DFT results

Compound; Symmetry; System; Method; Remark; Result; experimental value
CsSmCdSe3; Cmcm; -; r²SCAN+rVV10; -; volume 31.9 Å³/atom; volume = 31.66 Å³/atom (153 K, diffraction)
Ti2TaC3; Immm, #71; -; r²SCAN; -; "shear modulus 219 GPa; Young's modulus 524 GPa"; -
BaIn2Se4; Fddd, #70; arsenic substituting for selenium; the study of a defect (r²SCAN+rVV10, against HSE06's band edges); -; defect's formation energy in mid-gap, under the growth that favours it 1.20 eV; -
Na2Hg2Se3; C2/c, #15; -; r²SCAN; -; "density 5.99 g/cm³; energy above competing phases 34 meV/atom; cohesive energy 2.22 eV/atom"; -
TlMgCl3; Pnma; -; r²SCAN+rVV10; -; volume 24.1 Å³/atom; -
La2YNi; Pnma, #62; -; r²SCAN; -; bulk modulus 31 GPa; -
(310) Pd7Au5 surface; C2/m, #12; -; r²SCAN; -; work function 5.31 eV; -
V3WO4(PO4)4; P2, #3; -; r²SCAN+rVV10; the magnetic order is undecided; "largest atomic moment 0.33 μB; magnetisation 0.04 T; size of the spin polarisation at Fermi level 100 %; lead of parallel spins over the best other order 1 meV per magnetic atom"; -
HfSnS3; Pnma; -; r²SCAN+rVV10; -; "density 5.52 g/cm³; energy above competing phases -12 meV/atom; cohesive energy 5.18 eV/atom"; density = 5.578 g/cm³ (orthorhombic, calculated from X-ray cell)
TiSn9O20; C2/m, #12; -; r²SCAN; -; net moment 0.00 μB/atom; -
Ba3Pt8Tl; R3m; -; r²SCAN; -; net moment 0.00 μB/atom; -
MAX-phase Hf2SnN; -; -; r²SCAN; -; volume 16.6 Å³/atom; -